{"compound": "ZnTe (zinc telluride)", "space_group": "F-43m", "method": "PET-OMAD, harmonic, on a structure that the potential relaxed and DFT didn't", "remark": "without LO-TO splitting", "highest-frequency Γ mode without LO–TO splitting [cm^-1]": 184, "measured": "highest zone-centre phonon = 177 cm⁻¹ (zinc blende, single crystal, 300 K, off-resonance Raman)"}
{"compound": "monoclinic NiP2", "space_group": "C2/c", "method": "OFR2", "average volume per atom [Å^3/atom]": 14.5, "measured": "volume = 14.59 Å³/atom (diffraction)"}
{"compound": "pyrite-type nickel diselenide", "method": "PBE+D3", "remark": "D3 may have made this false", "heat of formation [eV/atom]": -0.30, "measured": "formation enthalpy = -108.78 kJ/mol"}
{"compound": "CsCl-type LaAg", "space_group": "Pm-3m", "method": "revPBE+D3", "G (polycrystalline average) [GPa]": 14.7, "effective isotropic Young modulus Y [GPa]": 40.6, "effective isotropic Poisson ratio": 0.380, "elastic tensor component C11 [GPa]": 63.7, "elastic tensor component C12 [GPa]": 52.4, "elastic tensor component C13 [GPa]": 52.4, "measured": "C11 = 60.3 GPa (270 K, elastic constant measurement), C12 = 43.2 GPa (270 K, elastic constant measurement)"}
{"compound": "Li2EuGeS4", "space_group": "I-42m", "method": "hybrid DFT (HSE06)", "calculated direct gap E_g^dir [eV]": 2.25}
{"compound": "Cr3Si-type Mo3Al", "method": "optB86b-vdW", "length of lattice vector a [angstrom]": 4.945, "measured": "a = 4.95 Å (A15)"}
{"compound": "cubic strontium titanium oxide", "method": "r2SCANh", "length of lattice vector a [angstrom]": 3.896, "measured": "a = 3.9 Å (cubic)"}
{"compound": "T′-phase neodymium copper oxide", "method": "r2SCAN+D4", "remark": "4f moments left out", "μ_spin(Cu) [Bohr magnetons]": 0.48, "measured": "ordered moment = 0.46 μB (for Cu, 80 K, neutron powder diffraction)"}
{"compound": "Cs2AgF4", "space_group": "Cmce", "method": "revPBE", "average volume per atom [Å^3/atom]": 24.8, "measured": "Cs2AgF4 (I4/mmm): volume = 21.27 Å³/atom (diffraction)"}
{"compound": "Pd3P2S8 (palladium thiophosphate)", "space_group": "P-3m1", "method": "DFT-PBE", "calculated direct gap E_g^dir [eV]": 1.66}
{"compound": "CeIr2", "space_group": "Fd-3m", "method": "SCAN", "μ_spin(Ce) [Bohr magnetons]": 0.39}
{"compound": "Ba5In4Te4S7", "space_group": "Imm2", "system": "on the r2SCAN+rVV10 structure", "method": "DD-r2SCANH with spin-orbit coupling", "calculated direct gap E_g^dir [eV]": 2.47, "measured": "band gap = 2.13 eV (optical absorption edge)"}